{"formula": "ZrNb₂Al", "sg": "P4/mmm, #123", "xc": "r²SCAN", "theoretical E_gap [eV]": 0.0}
{"formula": "GaAlB2N4", "sg": "R3m", "case": "+2% biaxial strain in the (0001) plane", "xc": "PBEsol on HSE06 bands with spin–orbit coupling", "mean mobility of electrons over crystal directions at 300 K [cm² V⁻¹ s⁻¹]": 132.7, "average in-plane electron mobility at 300 K (strain plane) [cm² V⁻¹ s⁻¹]": 113.2, "300 K electron mobility, perpendicular to the plane of strain [cm² V⁻¹ s⁻¹]": 171.7}
{"formula": "Nb₂AuC", "sg": "R3̄m, #166", "xc": "PBEsol", "cell volume per atom [Å³ per atom]": 15}
{"formula": "Nb₂FePtSn₂", "sg": "I4̄2d, #122", "case": "-1.5% biaxial strain in the (100) plane", "xc": "r²SCAN", "strain energy per atom [meV/atom]": 7.902, "direction-averaged in-plane stress σ_ip (positive for tension) [GPa]": -4.530}
{"formula": "InGaBP₃", "sg": "Imm2, #44", "xc": "PBEsol", "lowest optical-branch frequency at the BZ center (negative for an imaginary mode) [cm^-1]": 66.52, "directionally averaged lattice thermal conductivity κ_L at 300 K [W/(m K)]": 23.54, "isotopically pure lattice thermal conductivity κ_pure at 300 K, averaged over x, y and z [W/(m K)]": 23.94}
{"formula": "ordered Cs₀.₅Rb₀.₅Ga₀.₅In₀.₅O₂", "sg": "P2/m, #10", "xc": "r²SCAN", "volumetric mass density [g/cm^3]": 6.392, "⟨d_NN⟩ [Å]": 2.298, "cell length a [Å]": 5.616, "unit-cell edge length b [Å]": 3.307, "lattice parameter c [Å]": 6.811, "angle β between the conventional lattice vectors a and c [°]": 106.5}
{"formula": "YCoIn₅", "sg": "P4/mmm, #123", "xc": "MACE-MPA-0 (machine-learned potential)", "cell volume per atom [Å³ per atom]": 23}
{"formula": "TiPtZnIn", "sg": "F4̄3m, #216", "case": "on the lattice of TiNiZnIn", "xc": "PBEsol", "lowest optical-branch frequency at the BZ center (negative for an imaginary mode) [cm^-1]": 131.4}
{"formula": "Y₂NiIn", "sg": "P4/mmm, #123", "xc": "rMS-RPBEl", "cell volume per atom [Å³ per atom]": 23}
{"formula": "potassium tantalum oxide", "sg": "Pm3̄m, #221", "case": "+1.2% shear strain between [110] and [001]", "xc": "PBEsol", "strain energy per atom [meV/atom]": 0.567, "shear stress τ [GPa]": 1.196}
{"formula": "Zr₅AlC₂", "sg": "P6̄m2, #187", "xc": "OFR2", "remark": "doubtful: it includes the strain energy of another functional's geometry", "E_f [eV/atom]": -0.6}
{"formula": "ScGaN2", "sg": "P3m1", "xc": "r²SCAN", "lowest optical-branch frequency at the BZ center (negative for an imaginary mode) [cm^-1]": 150.6}
{"formula": "ordered Hf₀.₅Zr₀.₅MoSi", "sg": "Cm, #8", "xc": "HSE06", "E_f [eV/atom]": -0.6}
{"formula": "Ta₂WB₂", "sg": "P4/mbm, #127", "xc": "PBEsol", "C33 [GPa]": 542.4, "C44 [GPa]": 242.0, "polycrystalline Poisson's ratio ν (Hill average)": 0.209, "longitudinal wave speed c_L in a polycrystal [km s⁻¹]": 6.208, "transverse elastic wave velocity in the polycrystal [km s⁻¹]": 3.767, "elastic-constant Debye temperature T_D [K]": 541.2}
{"formula": "Sc₄AsSe₃", "sg": "Cmmm, #65", "case": "+2% biaxial strain in the (001) plane", "xc": "HSE06", "remark": "without LO-TO splitting", "maximum zone-center phonon frequency (no LO-TO splitting) [cm^-1]": 267}
{"formula": "ordered W₀.₅Mo₀.₅O₃", "sg": "R3m, #160", "xc": "r²SCAN", "remark": "without LO-TO splitting", "maximum zone-center phonon frequency (no LO-TO splitting) [cm^-1]": 1061}
{"formula": "Sr2CaF6", "sg": "Immm", "xc": "SevenNet-0 (machine-learned potential)", "E_f [eV/atom]": -3.9}
{"formula": "TaW₄", "sg": "R3̄m, #166", "xc": "r²SCAN+SOC", "DOS within ~0.2 eV of E_F [states/eV per atom]": 0.352}
{"formula": "Rb2TeO4", "sg": "I4/mmm", "xc": "PBEsol", "remark": "doubtful: two programs disagree under PBEsol", "theoretical E_g (direct) [eV]": 1.742}
{"formula": "strontium hexafluoroplumbate(IV)", "sg": "R3̄m, #166", "case": "on the lattice of SrGeF6", "xc": "r²SCAN", "remark": "without LO-TO splitting", "maximum zone-center phonon frequency (no LO-TO splitting) [cm^-1]": 669}
{"formula": "epsilon-Hf₃N₂", "xc": "r²SCAN", "c-axis resistivity scaling figure of merit (ρ_0λ) [10⁻¹⁶ Ω m²]": 16.50}
{"formula": "RbKCaSnO₄", "sg": "P2/m, #10", "xc": "PBEsol", "shear modulus (VRH average) [GPa]": 49.63, "E_Hill [GPa]": 124.5, "highest phonon frequency at q = 0 for the cell used in the calculation [cm^-1]": 511.8, "formation energy referenced to the P2/m phases of K₂CaSnO₄ and Rb₂CaSnO₄ [meV/atom]": -11.79, "polycrystalline Poisson's ratio ν (Hill average)": 0.255, "longitudinal wave speed c_L in a polycrystal [km s⁻¹]": 5.636}
{"formula": "half-Heusler TiIrAs", "sg": "F-43m", "case": "+1% biaxial strain in the (001) plane", "xc": "PBEsol", "theoretical E_gap [eV]": 0.7}
{"formula": "V₃Ge", "sg": "P4/mmm, #123", "xc": "PBEsol", "E_f [eV/atom]": -0.3, "experiment": "V3Ge (cubic, Pm-3n): formation enthalpy = -141.2 kJ/mol (298 K)"}
{"formula": "InAl₇N₅As₃", "sg": "Pm, #6", "xc": "PBEsol", "cell volume per atom [Å³ per atom]": 15}
{"formula": "fluorite-type cobalt disilicide", "case": "-3% uniaxial strain along [111]", "xc": "LDA", "cell volume per atom [Å³ per atom]": 12, "experiment": "unstrained CoSi2 (Fm-3m): volume = 12.87 Å³/atom (diffraction)"}
{"formula": "Cs₂NaScH₆", "sg": "Fm3̄m, #225", "xc": "r²SCAN", "cell volume per atom [Å³ per atom]": 18}
{"formula": "LiMgRhH₆", "sg": "F4̄3m, #216", "xc": "MACE-MPA-0 (machine-learned potential)", "E_f [eV/atom]": -0.4}
{"formula": "Mg₂ZnAsClI₂", "sg": "Pm, #6", "xc": "r²SCAN", "E_f [eV/atom]": -1.1}
{"formula": "IrAsTe", "sg": "Pmn21", "case": "+2% biaxial strain in the (100) plane, other dimensions held", "xc": "r²SCAN", "strain energy per atom [meV/atom]": 16.71, "direction-averaged in-plane stress σ_ip (positive for tension) [GPa]": 6.154}
{"formula": "GaZn₂Ge", "sg": "R3m, #160", "xc": "PBEsol", "C44 [GPa]": 7.20, "ħω_p (directional average) [eV]": 8.900, "intraband plasma frequency ω_p (E ∥ ab) [eV]": 7.819, "free-carrier plasma energy in the c direction [eV]": 10.74, "direction-averaged ρλ [10⁻¹⁶ Ω m²]": 7.903, "product of resistivity and electron mean free path in the ab plane [10⁻¹⁶ Ω m²]": 10.05}
{"formula": "TaAg₂Al₃", "sg": "P4mm, #99", "xc": "SOGGA11", "cell volume per atom [Å³ per atom]": 17}